{"compound": "Pd₂SeI₂", "space_group": "P4₁2₁2, no. 92", "method": "r2SCAN meta-GGA", "volume [Å³ per atom]": 34.5}
{"compound": "Nb8SiO22", "space_group": "C2", "method": "r2SCANh", "net magnetic moment [μB per atom]": 0.00}
{"compound": "HfPbN₂", "space_group": "R3̄m, no. 166", "method": "r2SCAN+rVV10", "formation energy [eV per atom]": -0.85}
{"compound": "ScRh2In", "space_group": "I4/mmm", "method": "r2SCAN meta-GGA", "formation energy [eV per atom]": -0.90}
{"compound": "Cu₂Se (copper(I) selenide)", "space_group": "P42₁2, no. 90", "method": "HSE06 hybrid DFT", "computed band gap [eV]": 0.00, "experimental value": "Cu2Se (phase not stated): band gap 1.4 eV"}
{"compound": "NiO₂ (nickel dioxide)", "space_group": "C2/m, no. 12", "method": "r2SCAN meta-GGA", "net magnetic moment [μB per atom]": 0.00}
{"compound": "Ni₈LaBa₂CsP₈", "space_group": "P4/nmm, no. 129", "method": "r2SCAN meta-GGA", "density [g/cm³]": 5.69, "energy above competing phases [meV/atom]": 28, "cohesive energy [eV/atom]": 4.50, "states at Fermi level [per eV per atom]": 0.59}
{"compound": "Ni₃Sc₃Si", "space_group": "Cmcm, no. 63", "method": "r2SCAN meta-GGA", "bulk modulus [GPa]": 119}
{"compound": "Al₆Ba₃Ge₂O₁₆ (100) surface", "space_group": "C2, no. 5", "method": "r2SCAN meta-GGA", "surface energy [J/m²]": 1.36}
{"compound": "Sn₇Ti₆O₂₆", "space_group": "P2₁/c, no. 14", "method": "HSE06, on the structure from r2SCAN", "electronic permittivity in HSE06": 4.66}
{"compound": "WNbCsO₆", "space_group": "Cc, no. 9", "method": "r2SCAN meta-GGA", "net magnetic moment [μB per atom]": 0.00}
{"compound": "GaAg₂Rb₂CsSeS₃", "space_group": "P2₁/c, no. 14", "method": "r2SCAN meta-GGA", "volume [Å³ per atom]": 32.3}
{"compound": "NbSI₃", "space_group": "Pna2₁, no. 33", "method": "a switching path (energies and Berry phases in r2SCAN+D4)", "ideal switching field [MV/cm]": 12.1}
{"compound": "Ba2IrH5", "space_group": "I4mm", "method": "r2SCAN meta-GGA", "formation energy [eV per atom]": -0.67}
{"compound": "perovskite barium hafnium sulfide", "method": "r2SCAN+rVV10", "shear modulus [GPa]": 39, "Young's modulus [GPa]": 102}
{"compound": "TaSc₂B₆ (101̄0) surface", "space_group": "P6/mmm, no. 191", "method": "r2SCAN meta-GGA", "work function [eV]": 3.81}
{"compound": "ordered Zr₀.₂₅Ti₀.₇₅O₂", "space_group": "P2/c, no. 13", "method": "HSE06 hybrid DFT", "remark": "without LO-TO splitting", "highest zone-center phonon frequency [cm⁻¹]": 847}
{"compound": "InSbO4", "space_group": "I41md", "method": "r2SCAN meta-GGA", "volume [Å³ per atom]": 12.3}
{"compound": "Mo₂WGaLiO₈", "space_group": "Cmc2₁, no. 36", "method": "HSE06 hybrid DFT", "computed least direct gap [eV]": 2.62, "computed band gap with spin-orbit coupling [eV]": 2.60, "density [g/cm³]": 7.09, "energy above competing phases [meV/atom]": -4}
{"compound": "Sc₅Cu₉Se₁₂", "space_group": "P31m, no. 157", "method": "r2SCAN+rVV10", "volume [Å³ per atom]": 19.4}
{"compound": "Ga₄In₃", "space_group": "Pbcm, no. 57", "method": "r2SCAN meta-GGA", "computed band gap [eV]": 0.00}
{"compound": "IrRhSb₆", "space_group": "C2/m, no. 12", "method": "r2SCAN meta-GGA", "volume [Å³ per atom]": 25.3}
{"compound": "Ga₂MoTa₈Hf (010) surface", "space_group": "Cccm, no. 66", "method": "r2SCAN meta-GGA", "surface energy [J/m²]": 2.53}
{"compound": "L10 iron palladium", "method": "r2SCAN meta-GGA", "largest atomic moment [μB]": 3.26, "magnetisation [T]": 1.49, "size of the spin polarisation at Fermi level [%]": 59, "lead of parallel spins over the best other order [meV per magnetic atom]": 88, "experimental value": "ordered moment 3.01 μB (for Fe, extrapolated from room temperature to 0 K, by neutron diffraction); FePd (L1_0, P4/mmm): saturation magnetisation 1.382 T (298 K)"}